Calculated properties

compound & symmetry & system & method & remark & result & experiment \\
\hline
B2 NiMn & Pm$\bar{3}$m & uniaxial strain ∥ [001]: +4.5% & rMS-RPBEl & - & magnetic moment 2.33 μB/atom & - \\
GaAlN$_{2}$ & Pmc2$_{1}$ & under biaxial strain of -2% in the (001) plane & DFT-r2SCAN & - & computed band gap 3.66 eV & - \\
Pb$_{4}$SiGe$_{5}$ & Cm & - & DFT-PBEsol & - & bulk modulus 45 GPa & - \\
LiLu2RuO6 & P21/c & -1.6% uniaxial strain along [010] & HISS & - & largest spin moment on one atom 1.927 μB; energy relative to the unstrained cell 1.573 meV/atom; uniaxial stress, positive in tension -2.896 GPa & - \\
MnAl & Pm-3m & -0.8% biaxial strain in the (110) plane & DFT-r2SCAN & doubtful & energy relative to the unstrained cell 1.771 meV/atom & - \\
Cu$_{2}$O & Pn$\bar{3}$m & uniaxial strain ∥ [110]: +3% & DFT-PBEsol & - & lowest optical phonon at the zone centre (negative if imaginary) 65.76 cm⁻¹ & - \\
LaAs2P & Pm & - & MS2 & doubtful: it includes the strain energy of another functional's geometry & formation energy -0.84 eV/atom & - \\
BaSrSnGe & Amm2 & - & DFT-r2SCAN & - & lattice constant a 4.427 Å; lattice constant b 5.098 Å; lattice constant c 12.17 Å; density 5.032 g/cm³; mean distance to the nearest neighbour 3.137 Å & - \\
K$_{2}$CdGeO$_{4}$ & I$\bar{4}$ & - & DFT-HSE06 & - & computed smallest direct gap 4.080 eV & - \\
Ba$_{2}$AsTaO$_{6}$ & Fm$\bar{3}$m & - & DFT-PBEsol & - & lowest optical phonon at the zone centre (negative if imaginary) -154.1 cm⁻¹; mean electronic relative permittivity 6.184; long-wavelength refractive index (mean over directions) 2.487; birefringence (extraordinary less ordinary index) 0.000 & - \\
NbLiCu4 & F-43m & on the lattice of NbPdCu4 & DFT-HSE06 & - & density of states within about 0.2 eV of the Fermi level 0.519 states/eV per atom & - \\
TiTaWMo & Pm & - & PET-OMat-S (machine-learned potential) & without LO-TO splitting & highest zone-center phonon 243 cm-1 & - \\
Pt$_{4}$Cu & I4/mmm & - & HSE12 & - & computed band gap 0.00 eV & - \\
RbK2Bi intermetallic & Fm-3m, No. 225 & - & DFT-HSE06 & - & computed smallest direct gap 0.679 eV & - \\
Si$_{6}$GeSn$_{5}$ & P3m1 & - & PET-MAD-S 1.6 (machine-learned potential) & - & lowest optical phonon at the zone centre (negative if imaginary) 33.71 cm⁻¹ & - \\
Ag$_{2}$ZnSiS$_{4}$ & Pmn2$_{1}$ & - & PBEsol+D3 & without LO-TO splitting & highest zone-center phonon 551 cm-1 & - \\
GaN & R3m & +1.6% biaxial strain in the (0001) plane, other dimensions held & DFT-PBEsol & - & lowest optical phonon at the zone centre (negative if imaginary) 87.68 cm⁻¹; mean electronic relative permittivity 6.180; long-wavelength refractive index (mean over directions) 2.486 & unstrained GaN (P63mc): electronic permittivity 5.47; unstrained GaN (hexagonal, P63mc): refractive index 2.33 (at 1240 nm, at 1 eV) \\
Ca2PdIn & P4/mmm & - & HSEsol & doubtful & mean Fermi velocity 7.484 10⁵ m/s & - \\
CdHg$_{5}$S$_{2}$Se$_{4}$ & P1 & under biaxial strain of -0.5% in the (001) plane & DFT-PBEsol & - & volume 27.4 Å³/atom & - \\
SrAgSb & P6$_{3}$/mmc & - & DFT-PBEsol & - & density 6.419 g/cm³; mean distance to the nearest neighbour 2.972 Å; lattice constant a 4.729 Å; lattice constant c 8.476 Å; mean distance from the Sr site to its 14 nearest neighbours 3.568 Å & a = 4.762, c = 8.532 Å (diffraction) \\
Au3Ag2In & P-6m2 & - & PET-OMat-S (machine-learned potential) & - & volume 18.9 Å³/atom & - \\
CuFe$_{2}$IO$_{6}$ & R3 & - & DFT-r2SCAN & - & magnetic moment 0.00 μB/atom & - \\
In$_{3}$GaNAs$_{3}$ & R3m & - & MACE-MPA-0 (machine-learned potential) & without LO-TO splitting & highest zone-center phonon 516 cm-1 & - \\
Cs$_{2}$SrMgBi$_{2}$ & P$\bar{4}$m2 & - & DFT-HSE06 & - & lowest optical phonon at the zone centre (negative if imaginary) 38.90 cm⁻¹ & - \\
Y$_{2}$Zr$_{2}$GeSi & P4mm & - & SCAN & - & volume 22.8 Å³/atom & - \\
MgIn$_{2}$GeN$_{4}$ & I$\bar{4}$2m & - & HSE12 & - & computed smallest direct gap 2.405 eV; hole mass (harmonic mean over directions) 0.430 m_e; shear modulus (Hill average) 74.98 GPa; Young's modulus (Hill average) 194.1 GPa; elastic constant C11 224.5 GPa; elastic constant C12 118.4 GPa & - \\
PdAg$_{5}$ & Cmmm & under biaxial strain of +0.8% in the (100) plane & EAM (force field) & - & volume 16.7 Å³/atom & - \\
Mo$_{7}$Ag & P4/mmm & - & MACE-MPA-0 (machine-learned potential) & - & elastic constant C44 70.37 GPa; Poisson's ratio (Hill average) 0.365; longitudinal speed of sound in a polycrystal 5.699 km/s; transverse speed of sound in a polycrystal 2.630 km/s; elastic Debye temperature 349.9 K & - \\
Ag2In4Ni2BiSb3 & C2 & - & BEEF-vdW & doubtful: the cell and its end members may not have kept one structure & energy of mixing from AgIn2NiBi2 and AgIn2NiSb2 in the F222 structure -6.325 meV/atom & - \\
Mg$_{4}$Zn$_{2}$In & R$\bar{3}$m & - & DFT-r2SCAN & - & density of states within about 0.2 eV of the Fermi level 0.360 states/eV per atom & - \\
GeSi$_{3}$ & R$\bar{3}$ & under biaxial strain of -0.5% in the (0001) plane & GFN1-xTB (tight binding) & - & volume 20.6 Å³/atom & - \\
ScInN$_{2}$ & Pmmn & at 2 GPa & DD-RSH-CAM & - & computed band gap 2.89 eV & - \\